Within r2SCAN, cubic RuLaNaH6 (F-43m) (strained +6.75% in shear between [001] and [110]) (remark: without LO-TO splitting) is found to have an ω_max(Γ) of 1831 cm⁻¹. Experiment gives AgInTe2 (I-42d) a highest zone-centre phonon of 168 cm⁻¹ (far-infrared reflectivity). chalcopyrite silver indium telluride was studied in HSE06 (remark: without LO-TO splitting), where its ω_max(Γ) equals 165 cm⁻¹.